Calculated properties

LaZn in Pm-3m | LDA | volume: 24.2 Å³/atom; vs experimental value: volume 26.37 Å³/atom (diffraction)